First-principles data

Within optB86b-vdW, cubic SnBaO3 [Pm-3m] is found to have a vL (polycrystal) of 6.212 km/s, a S-wave velocity of the polycrystalline material of 3.675 km/s and a ΘD (elastic) of 499.9 K. In the lab, SnBaO3 (Pm-3m) shows a longitudinal speed of sound of 6.373 km/s (polycrystal, 95% dense, ultrasonic pulse-echo), a transverse speed of sound of 3333 m/s (cubic perovskite) and a Debye temperature of 522 K (cubic, ceramic, from elastic constants).
the HfSiS (100) surface [P4/nmm] (slab thickness = 5.3 Å) was studied in DFT (PBEsol), where its workfunction equals 4.46 eV.